Computed values

InPdAu6 (space group I4/mmm) | r2SCAN (remark: without LO-TO splitting) | highest optical phonon frequency at Γ: 151 cm⁻¹
Sr₄As₂O (space group #107) | PBEsol (remark: without LO-TO splitting) | highest optical phonon frequency at Γ: 353 cm⁻¹
Rh₂Au₃ (space group #139) | r2SCAN (remark: without LO-TO splitting) | highest optical phonon frequency at Γ: 191 cm⁻¹
Li₃N (space group #221), uniaxial strain ε = +1.5% along [001] | PBEsol (remark: without LO-TO splitting) | highest optical phonon frequency at Γ: 688 cm⁻¹
TiGaSi (space group #63), uniaxial strain ε = -0.8% along [010] | r2SCAN (remark: without LO-TO splitting) | highest optical phonon frequency at Γ: 401 cm⁻¹
rock-salt CdS (space group #225), -0.5% biaxial strain parallel to (110) | LDA (remark: without LO-TO splitting) | highest optical phonon frequency at Γ: 156 cm⁻¹ [lab value: CdS (F-43m): highest zone-centre phonon = 246 cm⁻¹ (film, 4.1 nm, 100 K, in situ resonant Raman)]
CaZn₃Se₃Te (space group #160) | r2SCAN (remark: without LO-TO splitting) | highest optical phonon frequency at Γ: 261 cm⁻¹
Cu2CdGeS2Te2 (space group Fmm2) | PBEsol (remark: without LO-TO splitting) | highest optical phonon frequency at Γ: 306 cm⁻¹